r²SCAN+D3(BJ) run on TaPt2SSe5 (P3m1), -1.6% biaxial strain in the (0001) plane finished: wavenumber of the lowest-lying optical phonon at the Brillouin zone centre (negative if imaginary) = 18.81 cm-1
PBEsol run on MgZnAl (I4mm) finished: elastic modulus C13 = 42.73 GPa, elastic modulus C33 = 114.4 GPa, elastic modulus C44 = 25.48 GPa, orientationally averaged unscreened plasma frequency = 9.062 eV, ħω_p,ab = 9.177 eV, ħω_p,c = 8.828 eV
r²SCAN+D3(BJ) run on WVS₃Te (P3m1) finished: formation energy per atom = -0.78 eV/atom
HSE06 run on MgCN₂ (magnesium cyanamide) (R-3m), uniaxial strain ε = -1% along [0001] finished: cell parameter a = 3.280 Å, c lattice constant = 13.96 Å, crystallographic density Dx = 2.463 g/cm3, mean nearest-neighbor separation = 1.463 Å, shortest C nearest-neighbour distance = 1.220 Å, maximum first-shell bond length around carbon = 1.220 Å [measured: unstrained MgCN2 (R-3m): a = 3.273, c = 14.128 Å (powder X-ray diffraction)]
B1WC run on Zn₆SnO₈ (Fm-3m) finished: calculated electronic band gap = 2.56 eV
PBEsol+DMFT run on PtPd₂In (P4/mmm) finished: largest long-lived d-shell local moment in the paramagnetic state = 0.035 Bohr magnetons, highest instantaneous on-site magnetic moment of the d electrons = 0.714 Bohr magnetons, quasiparticle mass enhancement = 1.034
r2SCAN run on Mg3CdO4 (P3m1) (remark: without LO-TO splitting) finished: highest phonon wavenumber at q = 0 (without LO–TO splitting) = 667 cm-1
WC run on Al₃AsSb₂ (I-4m2) finished: direction-averaged hole mass mh (harmonic mean) = 0.184 mₑ
EAM (force field) run on Pd₅Ag₄ (I4/mmm) finished: elastic modulus C44 = 59.18 GPa, Poisson's ratio (Voigt–Reuss–Hill average) = 0.377, polycrystalline longitudinal sound velocity = 4.175 km s⁻¹, transverse elastic wave velocity in the polycrystal = 1.855 km s⁻¹, θD from elastic constants = 249.4 K
rSCAN run on Sc₃N₂ (P-3m1), (0001) plane strained biaxially by +1% finished: calculated electronic band gap = 0.00 eV
r²SCAN+rVV10 run on Sn2ZnO2Cl2 (C2/m) (remark: without LO-TO splitting) finished: highest phonon wavenumber at q = 0 (without LO–TO splitting) = 496 cm-1
LDA run on CaGeI₄ (C2/m) finished: wavenumber of the lowest-lying optical phonon at the Brillouin zone centre (negative if imaginary) = 41.19 cm-1